First-principles data

MoTe2 (space group P21/m) by PBE+D3(BJ) → lattice constant a 6.330 Å, lattice constant b 3.462 Å, lattice constant c 13.20 Å, density 8.085 g/cm³, mean distance to the nearest neighbour 2.722 Å, β of the conventional cell 94.13 °; vs measured: a = 6.335, b = 3.471, c = 13.853 Å (monoclinic 1T', powder, 300 K, X-ray pair distribution function refinement, on the paper's own axes), density 7.67 g/cm³ (β, monoclinic)
C40 VSi2 (space group P6422), (0001) surface, 4.2 Å film by PBEsol → mean distance to the nearest neighbour 2.434 Å, distance between the film's outermost nuclei 2.325 Å, shortest distance between two atoms 2.434 Å
Cu3Al (space group Pmmn) by PBE → formation energy -0.19 eV per atom; vs measured: Cu3Al (phase not stated): formation enthalpy -16.8 kcal/mol (298 K)
L10 AlTi(110) surface, 14.0 Å thick film by PBE → mean distance to the nearest neighbour 2.802 Å, distance between the film's outermost nuclei 11.93 Å, shortest distance between two atoms 2.785 Å
tetragonal Si2W(001) surface, 11.8 Å thick film by MACE-MPA-0 (machine-learned potential) → surface energy 2.24 J/m²
ordered K0.5Li0.5Ta0.5Nb0.5O3 (space group #216) by PW91 (remark: doubtful: it includes the strain energy of another functional's geometry) → energy of mixing from K2TaNbO6 and Li2TaNbO6 in the Fm-3m structure 4.242 meV/atom
ordered Hf0.5Zr0.5GeO4 (space group #82), gallium on the germanium site (site 2 of 2), 1/4 substitution by PBEsol (remark: doubtful: it includes the strain energy of another functional's geometry) → substitution energy 1.47 eV
CdCl2-type Br2Cd, 2D slab, 3-layer stack by HSEsol → ionization energy 8.09 eV
B3NP2 (space group Imm2), (100) surface, 9.0 Å film by r2SCAN → surface energy 1.14 J/m²
MnO (space group R-3m), neutral Mn vacancy, 28-atom cell, O-rich by PBE → formation energy -2.54 eV
B2V3(100) surface (space group #127), 5.7 Å thick film by r2SCAN → work function 4.07 eV
GaLiO2(001) surface (space group #92), 6.4 Å thick film by HSE06@PBE → calculated band gap 4.38 eV; vs measured: bulk GaLiO2 (orthorhombic, Pna21): band gap 5.6 eV
hexagonal Li3P (space group P63/mmc), (10-10) surface, 3.6 Å film by PBE → ionization energy 3.06 eV
Cu, (111) film, about 10 Å thick, with Sb for the outermost Cu by PBEsol → calculated band gap 0.00 eV
Al3Cu(010) surface (space group #12), 9.8 Å thick film by r2SCAN (remark: doubtful) → density of states within about 0.2 eV of the Fermi level 0.284 states/eV per atom
CuO2Zn, (110)-cut slab, ~8 Å thick ({110} of the parent tetragonal lattice), outermost Cu replaced by Ge by r2SCAN → electron affinity 4.57 eV
AlIn3N6Sc2 (space group #156) by PET-MAD-S 1.6 (machine-learned potential) → formation energy -0.89 eV per atom
GaTe, indium on the gallium site in a sheet, 1/18 substitution by PBEsol → lattice constant a 4.065 Å, height between the outermost atoms 5.146 Å, mean distance from the doped site to its 4 nearest neighbours 2.752 Å, change in area per atom 0.559 %
2H-S2Sn, 2D slab, 4-layer stack by HSE06@PBE → ionization energy 7.16 eV; vs measured: S2Sn (P-3m1): ionisation energy 6.44 eV (single crystal, 300 K, slight surface contamination, possible band bending, XPS)
β-N4Si3 (space group #176) by PBE+D3(BJ) → calculated band gap 4.32 eV; vs measured: N4Si3 (amorphous): band gap 5.0 eV (approximate value)
Zn5S4Te (space group I-4m2) by optB86b-vdW (remark: doubtful: it includes the strain energy of another functional's geometry) → formation energy -0.77 eV per atom
NbWSe4 (space group P-6m2), Mo substituting for W, 1 in 4 by LDA (remark: doubtful: it includes the strain energy of another functional's geometry) → substitution energy -0.50 eV
MnSe (space group #166), gallium on the manganese site, 1/14 substitution by PBEsol → net spin moment of the cell 4 μB, largest spin moment on one atom 4.081 μB
SSiZr(100) surface (space group #129), 8.8 Å thick film by PBE → work function 4.61 eV
AuCuSn2 (space group #164) by PET-OMat-S (machine-learned potential) (remark: without LO-TO splitting) → highest zone-center phonon 201 cm⁻¹
ClI2Na3 (space group #164) by PET-MAD-S 1.6 (machine-learned potential) → volume 29.2 Å³ per atom
O6Si2Sn (space group #15) by PBE → mean distance from Sn to its 6 nearest neighbours 2.093 Å
CNNb2 (space group #156), neutral missing carbon atom, vs. pure elements, 36 atoms/cell by PET-OMAD-S (machine-learned potential) → formation energy 0.28 eV
ordered In0.5Ga0.5Se (space group #10) by TPSS (remark: doubtful: it includes the strain energy of another functional's geometry) → formation energy -0.42 eV per atom
Au2Ni3Pd2Pt (space group #42) by MACE-MPA-0 (machine-learned potential) → shear modulus (Hill average) 47.71 GPa, Young's modulus (Hill average) 130.0 GPa, highest zone-centre vibration of the computed cell 216.4 cm⁻¹, energy of mixing from Pt2PdAu and Ni2PdAu in the Pmm2 structure -19.17 meV/atom
ordered Ga0.5Al0.5As0.5Sb0.5 (space group #156), ε_biaxial = -2%, strain plane (0001) in the ordered-cell basis by LDA → lattice constant a 4.034 Å, lattice constant c 6.883 Å
kesterite Cu2ZnSnSe4 (space group I-4), Sb substituting for Sn, 1 in 4 by optB88-vdW → calculated gap between filled and empty levels 0.000 eV